Simulation summary

[HSE06@PBE] LiZnSb(11-20) in #186, 8.7 Å film: electron affinity χ = 3.11 eV
[HSE06@PBE] Al3InP4 in #215: theoretical bandgap = 2.44 eV
[DFT-PBE] TaNbC2 in #166, V(C)[0] (next to 6 Nb), 32-atom cell: average outward movement of the atoms coordinating the defect site = 0.076 Å, largest displacement magnitude among host-lattice atoms = 0.076 Å
[MACE-MPA-0 (machine-learned potential)] KCoMnAs2 in #119, V(Co)[0], 25-atom cell, from the pure elements: E_f = 1.22 eV
[DFT-PBE] B2NP(11-20) in #160, 8.7 Å film: electron affinity χ = 4.41 eV
[DFT (LDA)] ZrSnTe4 in #164, Al(Sn), 1 in 4: density of states within about 0.4 eV of the Fermi energy = 0.407 states/eV per atom
[DFT (LDA)] hexagonal Y2O3(0001) in #164, 11.6 Å film: electron affinity χ = 2.62 eV; vs experimental value: Y2O3 (Ia-3): electron affinity 1.84 eV
[PBE+D3] MgO(001), 8.4 Å film: ionization potential = 5.10 eV; vs experimental value: MgO (Fm-3m): ionisation energy 9.1 eV (UPS)
[DFT-PBEsol] CoFe(100) in #65, 6.9 Å film: net spin moment = 2.27 μB/atom
[GFN1-xTB (tight binding)] Si7C in #215: density of states within about 0.4 eV of the Fermi energy = 0.212 states/eV per atom, GH = 51.78 GPa, aggregate Young's modulus Y (VRH) = 133.6 GPa, ΔE_mix vs. Fd-3m Si and Fd-3m C = 172.5 meV atom⁻¹, Poisson's ratio (Hill) = 0.290, Vickers hardness (empirical model) = 7.818 GPa
[HSE06@PBE] Cs2SnBr2I4 in #139: theoretical minimum direct band gap = 1.135 eV; vs experimental value: Cs2SnBr2I4 (alloy, Fm-3m): band gap 1.4 eV (film, from diffuse reflectance spectra)
[DFT-PBEsol] KHg2, (110) film, about 9 Å thick: work function φ = 2.87 eV
[DFT-r2SCAN] BaThBr6 in Pmma, La substituting for Th, 1 in 4 (remark: doubtful: it includes the strain energy of another functional's geometry): substitution energy = 1.16 eV
[DFT-r2SCAN] GeSiO4 in Cmmm, (100) surface, 12.1 Å film: theoretical bandgap = 3.49 eV
[PET-OMat-S (machine-learned potential)] BaFe2PAs in I4mm, (100) surface, 7.7 Å film: surface formation energy = 1.08 J/m²
[PET-MAD-S 1.6 (machine-learned potential)] In2Ga2Sb3P in #160: C44 = 23.21 GPa, ω_max(Γ) of the simulation cell = 313.2 cm-1, Poisson's ratio (Hill) = 0.284, Vickers hardness (empirical model) = 3.604 GPa, speed of sound (longitudinal, polycrystalline) = 3.852 km s⁻¹, shear sound speed (polycrystalline) = 2.115 km s⁻¹
[DFT-PBE] α-SnS in Pnma, (010) surface, 4.0 Å film: ionization potential = 5.06 eV; vs experimental value: SnS (Pnma): ionisation energy 4.71 eV (single crystal, 300 K, XPS)
[PET-OMat-S (machine-learned potential)] NaAgP4Bi2Se12 in #1: volume per atom = 28.2 Å^3/atom
[LDA+U] H2NiO2 in #164, sheet, 2 layers: net spin moment = 0.40 μB/atom
[DFT (LDA)] SnBiSbTe4 in R3m, sheet, 1 layer: directional harmonic mean hole mass ⟨1/mh*⟩⁻¹ = 0.150 m_e
[DFT-PBE] Mo2WS3Te3, sheet (remark: doubtful): electron affinity χ = 4.76 eV
[DFT-r2SCAN] HfZr2CN2 in #164: density of states within about 0.4 eV of the Fermi energy = 0.278 states/eV per atom
[DFT-PBEsol] Zr4PtZn, (100) film, about 11 Å thick ({001} on the underlying tetragonal axes): density of states within about 0.2 eV of the Fermi energy = 1.208 states/eV per atom
[DFT-PBE] ScRu, (110) film, about 9 Å thick, with Nb for the outermost Sc: density of states within about 0.2 eV of the Fermi energy = 0.779 states/eV per atom